Simulation summary

[r²SCAN] rhombohedral ordered Mg0.5Zn0.5Se in R3m: volume = 24.4 Å³/atom
[HSE] hexagonal CSbTa2 in P63/mmc: volume = 15.6 Å³/atom
[SevenNet-0 (machine-learned potential)] tetragonal GeHf2O8Si in I-4m2: volume = 11.4 Å³/atom
[MACE-MPA-0 (machine-learned potential)] monoclinic Se6TeZr2 in C2/m: volume = 29.1 Å³/atom
[GFN1-xTB (tight binding)] orthorhombic Al4AsGaP4 in Imm2: volume = 21.6 Å³/atom
[r2SCAN+SOC] monoclinic ILaN2Th in P21/m: volume = 26.1 Å³/atom
[HSE] tetragonal Ca2LaNiSr in P4/mmm, -2.25% (100) biaxial strain: volume = 35.8 Å³/atom
[GGA-PBEsol] monoclinic CsF4KO2W in Cm: volume = 18.1 Å³/atom
[PET-MAD-S 1.6 (machine-learned potential)] monoclinic AsP2Sc6Se3 in C2/m: volume = 19.8 Å³/atom
[rev-vdW-DF2] cubic AgCa2Ga in Fm-3m: volume = 24.4 Å³/atom
[PET-MAD-S 1.6 (machine-learned potential)] monoclinic Br6Tl2Zr in C2/m: volume = 33.2 Å³/atom
[vdW-DF-C09] orthorhombic HfSiW in Ima2: volume = 16.2 Å³/atom
[PET-OMAD-S (machine-learned potential)] orthorhombic AuPd2 in Immm: volume = 15.3 Å³/atom
[PET-OMat-S (machine-learned potential)] rhombohedral AlGaIn3N5 in R3m: volume = 14.1 Å³/atom
[GGA-PBEsol] Cd2HgSe2S in Cm: volume = 27.2 Å³/atom
[GGA-PBEsol] In2Al3P2As3 in R3m: volume = 23.9 Å³/atom
[MACE-MPA-0 (machine-learned potential)] rhombohedral AlB2GaN4 in R3m: volume = 8.4 Å³/atom
[r²SCAN] rhombohedral AuPt in R-3m: volume = 16.3 Å³/atom
[GGA-PBEsol] monoclinic GaInOSe2 in Cc: volume = 26.2 Å³/atom
[GGA-PBEsol] cubic Co4NbSc in F-43m: volume = 12.5 Å³/atom
[PET-MAD-S 1.6 (machine-learned potential)] TaP in Pnma: volume = 15.9 Å³/atom
[HSE] cubic LaPdSb in F-43m: volume = 26.3 Å³/atom
[BEEF-vdW] trigonal AsIn6N2P3 in P3m1: volume = 23.7 Å³/atom
[DFT-LDA] monoclinic AgSSeY in Cm: volume = 22.7 Å³/atom
[r²SCAN] hexagonal AlC2Ta3 in P63/mmc: volume = 13.2 Å³/atom [experimental value: volume 13.32 Å³/atom (293 K, diffraction)]
[HSE] half-Heusler HfRuSb: volume = 20.5 Å³/atom
[MACE-MPA-0 (machine-learned potential)] anti-Ruddlesden-Popper OSb2Sr4: volume = 31.0 Å³/atom
[PET-OMat-S (machine-learned potential)] Zr3VP4 in P3m1: volume = 17.5 Å³/atom
[HSE] trigonal BaCaLi2Sb2 in P-3m1: volume = 27.9 Å³/atom
[rev-vdW-DF2] hexagonal ordered Ge0.5Si0.5C in P-6m2, 4.5 GPa: volume = 13.4 Å³/atom
[MS2] C15 Co2Zr, under uniaxial strain of -0.8% in the [001] direction: volume = 13.1 Å³/atom [experimental value: unstrained Co2Zr (Fd-3m): volume 13.89 Å³/atom (diffraction)]
[MACE-MPA-0+D3(BJ) (machine-learned potential)] orthorhombic CdSe4TeZn4 in Imm2, 1.5 GPa: volume = 24.4 Å³/atom